1. ScRh₂Ag (P4/mmm): BEEF-vdW elastic stiffness constant C13 122.6 GPa, elastic stiffness constant C33 178.2 GPa, elastic stiffness constant C44 80.31 GPa, Hill-averaged Poisson ratio 0.324, polycrystalline longitudinal elastic wave velocity vl 4.810 km s⁻¹, polycrystalline transverse sound velocity 2.452 km s⁻¹
2. KNaNb₂O₆ (sodium potassium niobate) (Pm), -2.25% (001) biaxial strain: DFT-PBEsol total (electronic + ionic) dielectric constant 56.2; vs experiment: unstrained K0.5Na0.5NbO3 (alloy, perovskite, Amm2): static permittivity 500 (ceramic, 298 K, hot pressed)
3. GaAl4As4Sb (Imm2): DFT (LDA) effective mass of electrons 0.09 m0
4. Mo2RhAl9 (P312): DFT-r2SCAN formation energy per atom -0.32 eV per atom
5. Y₄O₄IBr₃ (Cm): HSE06+D3(BJ) formation energy per atom -3.24 eV per atom
6. FrNa₂AsS₄ (I4̄2m): DFT-PBEsol total (electronic + ionic) dielectric constant 7.5
7. ZnIr₂Ga (Fm3̄m): DFT-HSE06 V/N 13.6 Å³/atom
8. Sc₃FeO (Pm3̄m), -1% (111) biaxial strain: DFT-r2SCAN lattice parameter along the a axis 4.332 angstrom, D_calc 4.223 g/cm^3, mean NN distance 2.342 angstrom, shortest center-to-vertex distance in the O coordination polyhedron 2.166 angstrom, longest center-to-vertex distance in the O coordination polyhedron 2.166 angstrom, lattice strain Δd/d0 of the (111) planes 0.630 %
9. NiGaO3 (P63/mmc), +1% biaxial strain in the (11-20) plane: DFT-HSE06 V/N 9.8 Å³/atom
10. Pb6SSe5 (C2/m), +1% biaxial strain in the (100) plane: GFN1-xTB (tight binding) (remark: without LO-TO splitting) highest Γ-point phonon frequency 234 cm^-1
11. Cs₂La₂ZnCdS₆ (Amm2): DFT-PBEsol Debye characteristic temperature from elastic data 170.8 K
12. LiBiS (P2₁/m): vdW-DF3-opt2 G_Hill 14.16 GPa, Young's modulus (Voigt–Reuss–Hill average) 35.80 GPa, Hill-averaged Poisson ratio 0.264, polycrystalline longitudinal elastic wave velocity vl 2.797 km s⁻¹, polycrystalline transverse sound velocity 1.584 km s⁻¹, Debye characteristic temperature from elastic data 181.0 K
13. SrNiSi (P4/nmm): CHGNet 0.3.0 (machine-learned potential) (remark: doubtful: it relaxed to a cell whose proportions differ from the given one's by over 8%) lowest optical phonon frequency at Γ (imaginary shown as negative) -102.3 cm^-1
14. AuInSn (Pmn2₁): MACE-MPA-0 (machine-learned potential) formation energy per atom -0.14 eV per atom
15. CoBi (P6₃/mmc), lattice parameters set to CoSb values: r2SCAN+rVV10 DOS within ~0.2 eV of EF 0.592 states/eV per atom, mean magnitude of the group velocity on the Fermi surface 5.581 10⁵ m/s, maximum local spin moment 0.001 Bohr magnetons
16. HfTiMnCo (P4mm): DFT-HSE06 (remark: without LO-TO splitting) highest Γ-point phonon frequency 336 cm^-1
17. La₂AsTe (P4/mmm): RPA@r2SCAN formation energy per atom -1.67 eV per atom
18. K2LiIrH6 (P-3m1): DFT-PBEsol (remark: without LO-TO splitting) highest Γ-point phonon frequency 1985 cm^-1
19. Li₂AgPSe₃S (Cm): DFT-r2SCAN (remark: doubtful) effective mass of electrons 0.57 m0
20. MgBr₂ (magnesium dibromide) (R3̄m): DSH calculated bandgap 7.23 eV; vs experiment: MgBr2 (P-3m1): band gap 8.2 eV
21. antifluorite dimagnesium silicide, +2.4% strain along the [001] axis, no transverse cell relaxation: DFT-HSE06 mean NN distance 2.766 angstrom, shortest center-to-vertex distance in the Mg coordination polyhedron 2.766 angstrom, longest center-to-vertex distance in the Mg coordination polyhedron 2.766 angstrom
22. CaAl2SeTe3 (P1): DFT-HSE06 V/N 32.8 Å³/atom
23. BaNiZn (P6₃/mmc): MACE-MPA-0 (machine-learned potential) lowest optical phonon frequency at Γ (imaginary shown as negative) 57.24 cm^-1
24. Au2HgSiS3Se (Cm): DFT-r2SCAN calculated direct band gap 0.703 eV
25. AgCuHgPbTe₄ (I4̄): DFT (LDA) (remark: without LO-TO splitting) highest Γ-point phonon frequency 186 cm^-1
26. Ca2Cu2Ge2C (C2/m): DFT-HSE06 DOS within ~0.2 eV of EF 0.369 states/eV per atom
27. Ba₂ZnSbO₆ (Fm3̄m): DFT-PBEsol (remark: doubtful) bulk resistivity at room temperature 93.8 μΩ-cm
28. Mg₂TiGeO₆ (R3): TASK hole conductivity effective mass (directional harmonic mean) 1.621 m0
29. NaBO₂ (sodium metaborate) (I4̄2d): SCAN+rVV10 V/N 8.3 Å³/atom; vs experiment: NaBO2 (R-3c): volume 11.08 Å³/atom (diffraction)
30. MgCdZn3Se5 (Imm2): DFT-r2SCAN calculated direct band gap 1.808 eV
31. ZrPt₃S₈ (P3̄m1): DFT (LDA) elastic stiffness constant C33 34.46 GPa, elastic stiffness constant C44 29.86 GPa, Hill-averaged Poisson ratio 0.247
32. Ta₂CrIr (P4/mmm): SevenNet-0 (machine-learned potential) G_Hill 40.70 GPa, Young's modulus (Voigt–Reuss–Hill average) 115.6 GPa, elastic stiffness constant C11 284.3 GPa, elastic stiffness constant C12 228.0 GPa, elastic stiffness constant C13 213.7 GPa, elastic stiffness constant C33 276.2 GPa